Simulation summary

Formula & Space group & Case & Functional & Remark & Highest-frequency Γ mode without LO–TO splitting [1/cm] & experiment \\
\hline
Ba2YNbO6 & Fm-3m & +1.6% biaxial strain in the (001) plane & PET-OMAD-S (machine-learned potential) & without LO-TO splitting & 769 & unstrained Ba2YNbO6 (Fm-3m): highest zone-centre phonon 806 cm⁻¹ (powder, Raman) \\
RhPtAl2 & P4/mmm & - & vdW-DF & without LO-TO splitting & 296 & - \\